First-principles data

Within PET-OMat-S (machine-learned potential), BGaSc3 (space group Pm-3m, no. 221) (at a pressure of 6 GPa) is found to have a volume of 18.4 Å³ per atom.

Within LDA, Cd2Ga2O5 (space group P-3m1) (at 2 GPa) is found to have a volume of 11.0 Å³ per atom.

IrSn2 (space group Fm-3m, no. 225) (at a pressure of 2 GPa) was studied in PET-OMat-S (machine-learned potential), where its volume equals 21.8 Å³ per atom. When IrSn2 (Fm-3m) at ambient pressure is measured, the volume is 21.22 Å³/atom (diffraction).

PdNi7Ge4Si4 (space group Pm) (-0.8% uniaxial strain along [001]) was studied in PBEsol, where its volume equals 12.8 Å³ per atom.

ordered Ga0.5Al0.5N (space group P3m1, no. 156) (biaxial ε_∥ = +1.5%, (11-20) plane) was studied in r2SCAN, where its volume equals 11.2 Å³ per atom.

lithium tantalate (space group C2/c, no. 15) (biaxial ε_∥ = -3%, (100) plane) was studied in PBE, where its volume equals 11.9 Å³ per atom. As measured, unstrained LiTaO3 (R3c) has a volume of 10.56 Å³/atom (diffraction).

Within PBE, AgCu5Sb2 (space group Amm2) (+1% biaxial strain in the (001) plane) is found to have a volume of 16.3 Å³ per atom.

Within PBE, ordered In0.6Ga0.4P0.8As0.2 (space group R3m, no. 160) (-0.75% [0001] uniaxial strain) is found to have a volume of 24.7 Å³ per atom.